Benchmark for CaNi3 (R-3m)

Lattice constant a
- calculated, r²SCAN: 4.95 Å
- measured: 5.044 Å (trigonal PuNi3 type, single crystal, powder XRD)
- measured: 5.03 Å (rhombohedral, may contain small amounts of adjacent phases, X-ray diffraction)

Lattice constant c
- calculated, r²SCAN: 24.08 Å
- measured: 24.44 Å (trigonal PuNi3 type, single crystal, powder XRD)
- measured: 24.27 Å (rhombohedral, may contain small amounts of adjacent phases, X-ray diffraction)
- measured: 24.45 Å (trigonal, hexagonal setting, powder, X-ray diffraction)

Band gap
- calculated, SOGGA11: 0.00 eV
- calculated, GGA-PBE: 0.00 eV
- calculated, PBEsol+DMFT: 0.00 eV
- calculated, r2SCAN+rVV10: 0.00 eV
- calculated, GGA-PBEsol: 0.00 eV
- calculated, LDA: 0.00 eV
- calculated, revTPSS: 0.00 eV
- calculated, r²SCAN: 0.00 eV
- measured: 0 eV (a metal, no gap)